DFT results

rocksalt gallium(III) nitride (Fm-3m) | DFT-PBE | Poisson's ratio (Hill average): 0.228 | longitudinal speed of sound in a polycrystal: 7.475 km/s | transverse speed of sound in a polycrystal: 4.436 km/s | elastic Debye temperature: 685.3 K; vs expt.: GaN (P63mc): Poisson's ratio = 0.255 (isotropic average of measured elastic constants), transverse speed of sound = 4.444 km/s (single crystal, average of measured single-crystal elastic constants), Debye temperature = 600 K (298 K); GaN (wurtzite, P63mc): longitudinal speed of sound = 8 km/s
cubic rhenium(VI) oxide (Pm-3m) | DFT-PBE | Poisson's ratio (Hill average): 0.276 | longitudinal speed of sound in a polycrystal: 7.561 km/s | transverse speed of sound in a polycrystal: 4.204 km/s | elastic Debye temperature: 586.1 K; vs expt.: Poisson's ratio = 0.212 (cubic, 300 K, Hill average from single-crystal elastic constants, ultrasonic pulse), Debye temperature = 544 K (ReO3 type, single crystal, 78 K, from elastic constants)